DFT results

Q: What does r2SCAN meta-GGA give for lead tin selenide (Pb7SnSe8) (space group Fm-3m) ((001)-plane biaxial strain: -1%)?
A: The energy relative to the unstrained cell is 2.755 meV/atom and the mean in-plane stress, positive in tension is -1.501 GPa.

Task: estimate the HSE06 hybrid DFT result for rubidium lanthanum selenide (RbLaSe2) (space group R-3m).
Answer: elastic constant C33 51.24 GPa, elastic constant C44 18.91 GPa, Poisson's ratio (Hill average) 0.251, longitudinal speed of sound in a polycrystal 3.600 km/s, transverse speed of sound in a polycrystal 2.075 km/s and elastic Debye temperature 211.3 K

Q: What does HSE06@PBE give for Li2GeO3 (space group Cmc21)?
A: The calculated smallest direct gap is 5.599 eV.
Experiment gives it an optical gap of 6.0 eV.

Q: What does DFT (PBEsol) give for lanthanum aluminum sulfide (LaAlS3) (space group Pm-3m)?
A: The volume is 19.7 Å³/atom.

Q: What does optB88-vdW give for PdPt3Se8 (space group R-3) (+2.4% biaxial strain in the (0001) plane, other dimensions held)?
A: The calculated band gap is 0.00 eV.

Q: What does DFT (PBEsol) give for ZrO2 (space group Pnma)?
A: The volume is 21.0 Å³/atom.
Experimentally, ZrO2 (P21/c) has a volume of 11.88 Å³/atom (diffraction).

Q: What does r2SCAN meta-GGA give for NbZr4C3N2 (space group R-3m)?
A: The density of states within about 0.2 eV of the Fermi level is 0.219 states/eV per atom.

Task: estimate the DFT (PBEsol) result for Ca2CdPBi (space group Cmc21) (-1.5% uniaxial strain along [100]).
Answer: energy relative to the unstrained cell 1.618 meV/atom and uniaxial stress, positive in tension -1.249 GPa

Task: estimate the r2SCAN meta-GGA result for In2Ga3As2Sb3 (space group R3m) (+1.6% biaxial strain in the (0001) plane).
Answer: volume 29.5 Å³/atom

Task: estimate the r2SCAN meta-GGA result for intermetallic CoCu4Sn7 (space group Cmm2).
Answer: volume 19.6 Å³/atom

Task: estimate the r2SCAN meta-GGA result for barium hafnium titanium oxide (Ba3HfTi2O9) (space group Amm2) ((010)-plane biaxial strain: -2.25%).
Answer: calculated band gap 2.88 eV

Q: What does BEEF-vdW give for tetragonal tungsten bronze Nb5LaK2O15 (space group P4/mbm) ((001)-plane biaxial strain: -1.2%)?
A: The calculated smallest direct gap is 2.326 eV.

Q: What does DFT (PBEsol) give for Ir3Cu7 (space group Cm)?
A: The density is 13.76 g/cm³, the mean distance to the nearest neighbour is 2.525 Å, the lattice constant a is 15.46 Å, the lattice constant b is 2.635 Å, the lattice constant c is 6.235 Å and the β of the conventional cell is 103.9 °.

Task: estimate the vdW-DF2 result for titanium molybdenum niobium telluride (TiMo2NbTe8) (space group Pmm2).
Answer: density of states within about 0.4 eV of the Fermi level 0.660 states/eV per atom

Task: estimate the r2SCAN+D3(BJ) result for C8H6BrN3O2 (space group P-1) ((001)-plane biaxial strain: -2.4%).
Answer: lattice constant a 4.582 Å, lattice constant b 9.282 Å, lattice constant c 9.889 Å, density 2.056 g/cm³, mean distance to the nearest neighbour 1.216 Å and shortest distance from Br to its first shell of neighbours 1.894 Å

Task: estimate the HSE06 hybrid DFT result for lead tin cadmium telluride (Pb3SnCd2Te6) (space group P3m1).
Answer: volume 31.8 Å³/atom